With LDA, we obtain for Ba2 O1 Pb2 Sc2 (I4/mmm) an atomic volume of 26.2 Å3/atom.
With strained cells' levels (r2SCAN, without spin-orbit coupling), we obtain for Rb1 Sc1 Te2 (R3̄m) an electron deformation potential of 1.9 eV.
Calculations on GaBO2Te (C2) with r²SCAN yield a density of 3.99 g/cc, an energy above the convex hull of competing phases of 93 meV per atom and an energy of cohesion of 5.07 eV/atom.
With r2SCAN+rVV10, we obtain for Al1 Ba2 H7 (C2/c) a largest Brillouin scattering figure of merit n⁷p²/ρv of 293.8 10⁻⁹ m² s/kg, a pressure dependence of the mean index of refraction d⟨n⟩/dP of 16.47 10⁻³ per GPa, a largest stress-optical coefficient of 7.42 per TPa and a maximum acousto-optical figure of merit n⁶p²/(ρv³) for longitudinal sound waves of 9.20 10⁻¹⁵ s³/kg.
With r²SCAN, we obtain for Cd1 Mg2 P2 (P3̄m1) an enthalpy of formation of -0.52 eV/atom.
Calculations on B2 Ta3 (P4/mbm) with r²SCAN yield an enthalpy of formation of -0.74 eV/atom.
Calculations on Ac1 N1 O2 Zr1 (Pnma) with r2SCAN+rVV10 yield an enthalpy of formation of -3.10 eV/atom.
With r²SCAN, we obtain for Br2 O3 Po1 Zn2 (Pccn) an electronic dielectric constant of 4.19.
With GGA-PBEsol, we obtain for Rh2IrPt4Cu2 (Immm) a net magnetization of 0.00 μB/atom.
As measured, LaSb (Fm-3m) has a formation enthalpy of -261.1 kJ/mol (300 K, direct-reaction isoperibol calorimetry). With r2SCAN+rVV10, we obtain for CsCl-type lanthanum antimonide (Pm3̄m) an enthalpy of formation of -1.22 eV/atom.
With GGA-PBEsol, we obtain for Ca1 Pd2 Sn2 (P4̄m2) an atomic volume of 25.4 Å3/atom.
With r2SCAN+rVV10, we obtain for As1 Mn1 Tl1 (P4/nmm) a maximum magnetic moment on an individual atom of 3.85 μ_B, a μ_0M_s of 0.00 T and a lowest energy among non-FM spin configurations, referenced to FM of -346 meV per magnetic atom.